Simulation summary

According to OFR2, the (10-10) surface of Mn5Ir [P-62m] (15.1 Å film) (remark: doubtful: it includes the strain energy of another functional's geometry) has a surface energy of 3.32 J/m2.
According to mBEEF, a (1 0 0)-oriented surface of Au7Pd5 [No. 12] (19.3 Å slab) (remark: doubtful: it includes the strain energy of another functional's geometry) has a surface energy of 1.17 J/m2.
At the HISS level, a (1 1 0)-oriented surface of SnPb3Se3Te [No. 99] (9.4 Å slab) shows a calculated smallest direct gap of 0.648 eV.
According to DFT-HSE06, BiSnZnSb [No. 9] (remark: doubtful: it includes the strain energy of another functional's geometry) has an energy of formation of -0.04 eV/atom.
According to DFT-PBEsol, a (0 1 0)-oriented surface of GeSe [No. 44] (15.8 Å slab) has an ionization energy of 4.96 eV. When GeSe (orthorhombic (GeS-type, Pnma)) is measured, the ionisation energy is 5.47 eV (photoemission).
At the DFT-PBEsol level, Pb4Au2Sr3 [No. 12] shows an energy of formation of -0.51 eV/atom.
According to SevenNet-0 (machine-learned potential), a (1 0 0)-oriented surface of SnGaBa2As [No. 11] (22.6 Å slab) has a surface energy of 0.22 J/m2.
At the DFT-PBEsol level, a neutral Cu interstitial in SrNi2TeO6 [R3] (40-atom cell) shows a net spin moment of the cell of 0.926 μB and a largest spin moment on one atom of 1.278 μB.
According to DFT-HSE06, Nb on the Mo site (site 2 of 4) in ordered MoS0.25Se0.25Te1.5 [No. 1] (site fraction 1/16) (remark: doubtful: it includes the strain energy of another functional's geometry) has a substitution energy of -1.13 eV.
At the CHGNet 0.3.0 (machine-learned potential) level, a (0 0 1)-oriented surface of tetragonal CsO2 (7.1 Å slab) shows a surface energy of 0.10 J/m2.
At the DFT-PBEsol level, a (1 1 0)-oriented surface of AlRh2Ta [No. 123] (8.1 Å slab) shows a work function of 4.67 eV.
According to DFT-PBEsol, a (11-20)-oriented surface of ScYCS [No. 186] (7.1 Å slab) has a surface energy of 1.55 J/m2.
At the SCAN+rVV10 level, Ta3Si2 [P4/mbm] shows a density of states within about 0.4 eV of the Fermi level of 0.492 states/eV per atom.
At the optB86b-vdW level, AlCoMn2Sc2 [No. 12] (remark: doubtful: it includes the strain energy of another functional's geometry) shows an energy of mixing from Sc2Mn3Al and Sc2Co3Al in the R-3m structure of 15.44 meV/atom.
According to TM, t-Na3SbS4 has a calculated band gap of 2.30 eV.
According to DFT-PBEsol, a (1 1 0)-oriented surface of Cu9Ag [No. 123] (5.5 Å slab) has a surface energy of 1.66 J/m2.
According to DFT-PBEsol, RhV [No. 123] has a density of states within about 0.4 eV of the Fermi level of 1.083 states/eV per atom.
According to DFT-r2SCAN, a (10-10)-oriented surface of Ni3Co8Fe [No. 162] (7.4 Å slab) has a net moment of 1.66 μB/atom.
At the DFT (LDA) level, Mn on the Ti site (3-fold site) in TiWC2 [No. 157] (site fraction 1/9) (remark: doubtful: it includes the strain energy of another functional's geometry) shows a substitution energy of 0.98 eV.
According to LC-ωPBE, Mg substituting for Zn in chalcopyrite ZnGeP2 [I-42d] (1 in 8) has a calculated widest gap near the Fermi level of 6.291 eV and a calculated gap between filled and empty levels of 6.291 eV. Experimentally, undoped ZnGeP2 (chalcopyrite, I-42d) has a band gap of 2.2 eV (0 K, direct).
At the DFT-HSE06 level, the (11-20) surface of KMg2Cd2As3 [R-3m] (6.6 Å film) shows an ionization energy of 4.84 eV.
According to DFT-HSE06, a (1 0 0)-oriented surface of Ag3Zr2 [No. 129] (7.0 Å slab) has a density of states within about 0.2 eV of the Fermi level of 0.633 states/eV per atom.
According to DFT-PBEsol, Ga on the Hg site in HgCu2SiSTe3 [No. 8] (site fraction 1/4) has a substitution energy of 0.12 eV.
At the DFT-PBEsol level, ReCsCl6 [No. 148] shows a transverse speed of sound in a polycrystal of 1.086 km/s and an elastic Debye temperature of 119.6 K.
At the HISS level, Sn substituting for Ti (site 1 of 6) in Ti6V2CN3 [Cm] (1 in 18) shows a density of states within about 0.4 eV of the Fermi level of 0.385 states/eV per atom.
At the DFT-PBEsol level, Ag on the Ni site (next to 4 Fe, 4 Ni and 4 Zn) in Zn3Ni4Fe [No. 123] (25% Ag substitution) shows a density of states within about 0.4 eV of the Fermi level of 0.529 states/eV per atom, a spin polarisation near the Fermi level of -31.69 %, a net spin moment of the cell of 3.029 μB and a largest spin moment on one atom of 2.713 μB.
At the SOGGA level, a neutral Nb monovacancy in a sheet of Sn2NbS6 (36-atom supercell) shows a work function of 6.35 eV.
At the DFT-HSE06 level, Pd on the Fe site in D019 GaFe3 [No. 194] (site fraction 1/18) (remark: doubtful: it includes the strain energy of another functional's geometry) shows a substitution energy of -1.09 eV.
At the DFT-r2SCAN level, a (001)-oriented slab of NiSi (around 11 angstroms thick, outermost nickel swapped out for hafnium) shows a calculated band gap of 0.00 eV.
At the DFT-HSE06 level, Na on the Ca site (next to 5 Ca, 8 Mg and 1 Sc) in ScMg4Ca3 [No. 123] (site fraction 1/12) shows a density of states within about 0.4 eV of the Fermi level of 0.676 states/eV per atom.
According to r²SCAN-L, neutral antisite Ca on the Ag sublattice (9-fold site) in Ag3Ca5 [No. 69] (32-atom host supercell, Ag-rich regime) (remark: doubtful: it includes the strain energy of another functional's geometry) has a defect formation energy of 2.43 eV.
According to r²SCAN+SOC, W substituting for Sc in Sc3RuGa3Ge2 [P31m] (1 in 9) has a substitution energy of 3.74 eV.